DFT results

With r2SCAN meta-GGA, we obtain for ScPd (Pnma) an electric field gradient V_zz at Sc of 2.88 ×10²¹ V/m², a η_Q(Sc) of 0.36, a magnitude of C_Q(Sc) of 15.3 MHz, a highest-frequency Sc NQR line of 3.24 MHz, an electric field gradient V_zz at Pd of -7.94 ×10²¹ V/m² and a η_Q(Pd) of 0.41.
With r2SCAN meta-GGA, we obtain for Mg2Co5GeB2 (P4/mbm) an electric field gradient V_zz at Mg of 0.82 ×10²¹ V/m², a η_Q(Mg) of 0.36, a magnitude of C_Q(Mg) of 3.94 MHz, a highest-frequency Mg NQR line of 1.15 MHz, an electric field gradient V_zz at Ge of 8.13 ×10²¹ V/m² and a η_Q(Ge) of 0.00.
Calculations on Ag4ZnGa3 (Immm) with r2SCAN meta-GGA yield an electric field gradient V_zz at Zn of 5.06 ×10²¹ V/m², a η_Q(Zn) of 0.18, a magnitude of C_Q(Zn) of 14.9 MHz and a highest-frequency Zn NQR line of 4.45 MHz.
With r2SCAN+U, we obtain for SrMnSeO6 (P312) an electric field gradient V_zz at Sr of -8.20 ×10²¹ V/m², a η_Q(Sr) of 0.00, a magnitude of C_Q(Sr) of 60.5 MHz, a highest-frequency Sr NQR line of 10.1 MHz, an electric field gradient V_zz at Mn of 1.77 ×10²¹ V/m² and a η_Q(Mn) of 0.00.
With r2SCAN+U+rVV10, we obtain for Cs2CrI4 (I4/mmm) an electric field gradient V_zz at Cs of -0.40 ×10²¹ V/m², a η_Q(Cs) of 0.00, a magnitude of C_Q(Cs) of 0.033 MHz, a highest-frequency Cs NQR line of 0.007 MHz, an electric field gradient V_zz at Cr of 2.42 ×10²¹ V/m² and a η_Q(Cr) of 0.00.
With r2SCAN meta-GGA, we obtain for CsLi2(OH)3 (P2_1/m) an electric field gradient V_zz at Cs of 2.75 ×10²¹ V/m², a η_Q(Cs) of 0.97, a magnitude of C_Q(Cs) of 0.228 MHz, a highest-frequency Cs NQR line of 0.044 MHz, an electric field gradient V_zz at Li of -0.136 ×10²¹ V/m² and a η_Q(Li) of 0.99.
Calculations on NiRh4ZnGa2 (P4/mmm) with r2SCAN meta-GGA yield an electric field gradient V_zz at Zn of -0.10 ×10²¹ V/m², a η_Q(Zn) of 0.00, a magnitude of C_Q(Zn) of 0.287 MHz and a highest-frequency Zn NQR line of 0.086 MHz.
With r2SCAN meta-GGA, we obtain for NbRh5Ga4 (P4/mmm) an electric field gradient V_zz at Nb of 0.92 ×10²¹ V/m², a η_Q(Nb) of 0.00, a magnitude of C_Q(Nb) of 7.09 MHz and a highest-frequency Nb NQR line of 1.18 MHz.
Calculations on FeRhP6 (C2/m) with r2SCAN meta-GGA yield an electric field gradient V_zz at Fe of 5.78 ×10²¹ V/m², a η_Q(Fe) of 0.35, an electric field gradient V_zz at Rh of 3.05 ×10²¹ V/m² and a η_Q(Rh) of 0.53.
Calculations on Cs2WS4 (Pnma) with r2SCAN+rVV10 yield an electric field gradient V_zz at W of -1.31 ×10²¹ V/m² and a η_Q(W) of 0.87.
With r2SCAN meta-GGA, we obtain for Sc2Sb (P4/nmm) an electric field gradient V_zz at Sb of -0.37 ×10²¹ V/m², a η_Q(Sb) of 0.00, a magnitude of C_Q(Sb) of 4.81 MHz and a highest-frequency Sb NQR line of 1.44 MHz.
Calculations on LaAu2GaAl (I-4m2) with r2SCAN meta-GGA yield an electric field gradient V_zz at La of 10.0 ×10²¹ V/m², a η_Q(La) of 0.00, a magnitude of C_Q(La) of 49.8 MHz, a highest-frequency La NQR line of 10.7 MHz, an electric field gradient V_zz at Ga of -2.87 ×10²¹ V/m² and a η_Q(Ga) of 0.00.
With r2SCAN+rVV10, we obtain for RbBaInAs2 (C2/m) an electric field gradient V_zz at Rb of -5.43 ×10²¹ V/m², a η_Q(Rb) of 0.67, a magnitude of C_Q(Rb) of 17.5 MHz, a highest-frequency Rb NQR line of 9.41 MHz, an electric field gradient V_zz at Ba of 13.5 ×10²¹ V/m² and a η_Q(Ba) of 0.20.
With r2SCAN meta-GGA, we obtain for Mg2SiO4 (Fddd) an electric field gradient V_zz at Mg of -3.07 ×10²¹ V/m², a η_Q(Mg) of 0.06, a magnitude of C_Q(Mg) of 14.8 MHz, a highest-frequency Mg NQR line of 4.43 MHz, an electric field gradient V_zz at Si of 2.00 ×10²¹ V/m² and a η_Q(Si) of 0.99. In the lab, Mg2SiO4 (Pnma) shows a quadrupole coupling of 4.996 MHz (for Mg, for ²⁵Mg, the larger of two sites' couplings, by nuclear magnetic resonance, on a single crystal).
Calculations on CsH2I3 (P-1) with r2SCAN+rVV10 yield an electric field gradient V_zz at Cs of -3.80 ×10²¹ V/m², a η_Q(Cs) of 0.78, a magnitude of C_Q(Cs) of 0.315 MHz and a highest-frequency Cs NQR line of 0.063 MHz.
Calculations on TbNi4Si (Cmmm) with r2SCAN meta-GGA yield an electric field gradient V_zz at Si of 2.68 ×10²¹ V/m² and a η_Q(Si) of 0.09.